## ordered In0.5Ga0.5S (R3m), atomically thin sheet, thickness of 2 layers
PBE+D3(BJ) results
remark: doubtful
E_vac − E_VBM: 6.34 eV

## lead monoxide (PbO) (P4/nmm), atomically thin sheet, thickness of 2 layers
LDA results
E_vac − E_VBM: 4.66 eV

## Y2ScGaN4 (R3m), (11-20) surface, 8.2 Å film
PBEsol results
E_vac − E_VBM: 3.18 eV

## zincblende aluminium arsenide, (1 1 0)-oriented surface, 6.1 Å thick film
PBE results
E_vac − E_VBM: 5.36 eV
experimental value: AlAs (F-43m): ionisation energy = 6 eV

## yttrium orthoniobate (YNbO4) (P21), (1 0 0)-oriented surface, 15.6 Å thick film
r2SCAN results
E_vac − E_VBM: 7.11 eV

## BiSb3 (R3m), (11-20) surface, 6.6 Å film
PBEsol results
E_vac − E_VBM: 4.55 eV

## stishovite (silicon dioxide), (1 0 0)-oriented surface, 10.5 Å thick film
PBEsol results
E_vac − E_VBM: 8.59 eV
experimental value: SiO2 (amorphous): ionisation energy = 9.4 eV

## InGaTe5 (I-4), (1 0 0)-oriented surface, 11.9 Å thick film
r2SCAN results
E_vac − E_VBM: 5.56 eV

## chalcopyrite magnesium silicon arsenide, (1 1 0)-oriented surface, 4.2 Å thick film
HSEsol results
E_vac − E_VBM: 5.81 eV

## ordered PbS0.25Se0.25Te0.5 (C2/m), (0 1 0)-oriented surface, 11.0 Å thick film
r2SCAN results
E_vac − E_VBM: 4.58 eV

## HfZrSe6 (Pm), sheet, 1 layer
PBE results
remark: doubtful
E_vac − E_VBM: 5.31 eV

## elpasolite dipotassium sodium aluminum hexafluoride, (1 1 0)-oriented surface, 5.7 Å thick film
PBEsol results
E_vac − E_VBM: 7.34 eV

## GeSi2 (Imm2), (0 1 0)-oriented surface, slab thickness 11.7 Å, H-passivated
PBEsol results
E_vac − E_VBM: 4.53 eV

## SnSi5 (Imm2), (010) surface, 11.9 Å film, hydrogen-capped
HSE06@PBE results
E_vac − E_VBM: 4.62 eV

## In3Al2GaN6 (Cm), (0 1 0)-oriented surface, 14.9 Å thick film
PBE+D3 results
E_vac − E_VBM: 5.11 eV

## ScGeBiTe4 (R3m), atomically thin sheet, 1L nanosheet
rev-vdW-DF2 results
remark: doubtful
E_vac − E_VBM: 5.95 eV

## GeSiO3 (R-3), sheet, 1 layer
rev-vdW-DF2 results
E_vac − E_VBM: 6.08 eV

## CdSb (Pbca), (001) surface, 13.1 Å film
PBE results
E_vac − E_VBM: 4.43 eV

## MgO (Fm-3m), (110) surface, 9.0 Å film
PBE0@PBE results
E_vac − E_VBM: 6.39 eV
experimental value: MgO (Fm-3m): ionisation energy = 6.7 eV (MIES)

## gamma-TaNO, (1 0 0)-oriented surface, 18.6 Å thick film
PW91 results
E_vac − E_VBM: 6.88 eV

## Ge5SiAsP5 (Cm), sheet, 2 layers
LDA results
remark: doubtful
E_vac − E_VBM: 5.07 eV

## ordered In0.5Al0.5As0.5Sb0.5 (R3m), (11-20)-oriented surface, 8.8 Å thick film
PBEsol results
E_vac − E_VBM: 4.99 eV

## ordered Sn0.25Ge0.75 (R3m), (11-20)-oriented surface, slab thickness 4.2 Å, H-passivated
revPBE+D3(BJ) results
E_vac − E_VBM: 4.88 eV

## lutetium orthotantalate (LuTaO4) (Pc), (0 1 0)-oriented surface, 5.0 Å thick film
r2SCAN results
E_vac − E_VBM: 7.77 eV

## cotunnite-type calcium difluoride, (0 1 0)-oriented surface, 7.1 Å thick film
LDA results
E_vac − E_VBM: 7.95 eV
experimental value: CaF2 (Fm-3m): ionisation energy = 11.96 eV (printed as work function, counted from valence band top)

## ordered ZnSe0.5Te0.5 (P3m1), (11-20)-oriented surface, 8.2 Å thick film
HSE06@PBE results
E_vac − E_VBM: 5.99 eV

## Pb2ZrTiO6 (Amm2), (010) surface, 16.1 Å film
LDA results
E_vac − E_VBM: 5.47 eV

## arsenic(III) selenide (As2Se3), atomically thin sheet
PBE+D3(BJ) results
E_vac − E_VBM: 4.94 eV

## AsN (Cmc21), sheet, 1 layer
RPBE results
E_vac − E_VBM: 5.00 eV

## ordered Hf0.5Zr0.5NiSn (R3m), (11-20)-oriented surface, 4.2 Å thick film
LDA results
E_vac − E_VBM: 4.39 eV

## Ge2SSe (P21/m), sheet, 2 layers
LDA results
E_vac − E_VBM: 4.91 eV
experimental value: Ge2SSe (alloy, Pnma): ionisation energy = 5.6 eV (XPS)

## β-copper(I) gallium oxide, (1 0 0)-oriented surface, 10.7 Å thick film
BLYP results
E_vac − E_VBM: 4.89 eV